First-principles data

## UAuP (space group P6_3/mmc)
PBE results
net magnetic moment μ: 0.00 μB per atom

## LiOH·2H2O (space group Pm)
r2SCAN+rVV10 results
ΔH_f: -1.24 eV per atom

## BaAgTiRuO6 (space group F-43m)
r²SCAN results
mean atomic volume: 12.1 Å^3/atom

## Ge2Te3 (space group F222)
r2SCAN+rVV10 results
theoretical band-gap energy: 1.05 eV

## TlAsO2 (space group Cc)
r2SCAN+rVV10 results
ΔH_f: -1.16 eV per atom

## Ti4Ni9Pd3 (space group Amm2)
r²SCAN results
ΔH_f: -0.48 eV per atom

## CsSn2IrS6 (space group C2/m)
PBE results
mass per unit volume: 4.11 g/cm³
cohesive energy: 3.96 eV per atom

## LiBO2 (space group I-42d)
r²SCAN results
theoretical band-gap energy: 8.12 eV
experimental value: LiBO2 (P21/c): optical gap = 7.56 eV (vacuum-UV transmission cutoff)

## Rb2TiTeS2 (space group Cmcm)
HSEsol results
theoretical minimum direct band gap: 1.61 eV
mass per unit volume: 3.77 g/cm³
E_hull (compound itself excluded from the hull): -35 meV/atom

## wolframite InTaO4 (space group P2/c)
an optimally tuned hybrid with spin-orbit coupling results
theoretical band-gap energy: 5.91 eV

## TbCrB4 (space group Cmmm)
PBE results
ΔH_f: -0.65 eV per atom

## URuPN (space group P4/nmm)
r²SCAN results
ΔH_f: -1.31 eV per atom

## poitevinite (CuSO4·H2O)
r2SCAN+rVV10 results
K_0: 54 GPa

## Mn2FeGeO7(OH) (space group Pm)
r²SCAN results
K_0: 210 GPa

## TlLaOSe (space group C2/m)
r²SCAN results
net magnetic moment μ: 0.00 μB per atom

## CsVP2S7 (space group C2)
PBE results
theoretical minimum direct band gap: 0.36 eV